According to EAM (force field), Pt2CuAg5 (space group I4/mmm, tetragonal) has a bulk modulus K of 148 GPa.

According to r2SCAN+SOC, LaAgPt2Zn2 (space group Cccm) has a cell volume per atom of 18.4 Å³/atom.

According to DFT (LDA), Ir3CuAl4 (space group P4/mmm) has an average DOS within approximately ±0.2 eV of the Fermi level of 0.224 states/eV per atom.

At the DFT-PBEsol level, CdHg5Te6 (space group P31m, trigonal) shows a bulk modulus K of 41 GPa.

At the DFT-HSE06 level, GdAlTe2 (space group P1, triclinic) shows a highest spin moment of any atom of 6.901 μ_B.

According to DFT-PBEsol, AuAg2In (space group I-4m2, tetragonal) has a softest optical mode frequency at q = 0 (negative if unstable) of 81.48 cm^-1, an e-ph resistivity at 300 K (I ∥ ab) of 6.087 micro-ohm cm, a ρph(300 K) along c of 5.753 micro-ohm cm, a dimensionless electron–phonon coupling λel-ph of 0.342 and an electron mean free path λ (300 K) of 15.58 nm.

In experiments on unstrained Sb2Se2Te (R3m), the volume is 28.79 Å³/atom (diffraction). At the r2SCAN+D3(BJ) level, Sb2Se2Te (space group R-3m, rhombohedral) (-2% strain applied along the [11-20] axis) shows a cell volume per atom of 28.6 Å³/atom.

According to DFT-PBEsol, AgCd2InS4 (space group I-42m) (at 3 GPa) (remark: without LO-TO splitting) has a top zone-centre optical mode of 326 cm^-1.

At the rev-vdW-DF2 level, AlSBr (space group P3m1, trigonal) (remark: without LO-TO splitting) shows a top zone-centre optical mode of 425 cm^-1.

According to DFT-HSE06, ScAlPAs (space group P-4m2, tetragonal) has a computed lowest direct band-gap energy E_dir of 2.145 eV.

According to PET-OMAD-S (machine-learned potential), Y4S5Te (space group C2/m, monoclinic) has a ΔHf of -1.93 eV atom⁻¹.

At the r2SCAN+D4 level, Ba2ZnH6 (space group P-3m1, trigonal) (remark: without LO-TO splitting) shows a top zone-centre optical mode of 1243 cm^-1.

At the N12-SX level, Ba2CdWO6 (space group I4/m, tetragonal) (remark: doubtful) shows a hole conductivity effective mass (directional harmonic mean) of 0.846 m_e.

According to DFT-HSE06, Nb2PtAl3 (space group P63/mmc, hexagonal) has a bulk modulus K of 182 GPa.

According to HISS+SOC, HfPt3S8 (space group P-3m1) has a computed E_gap of 1.28 eV.

At the DFT-r2SCAN level, SrCa2Se3 (space group P-3m1, trigonal) shows a cell volume per atom of 27.7 Å³/atom.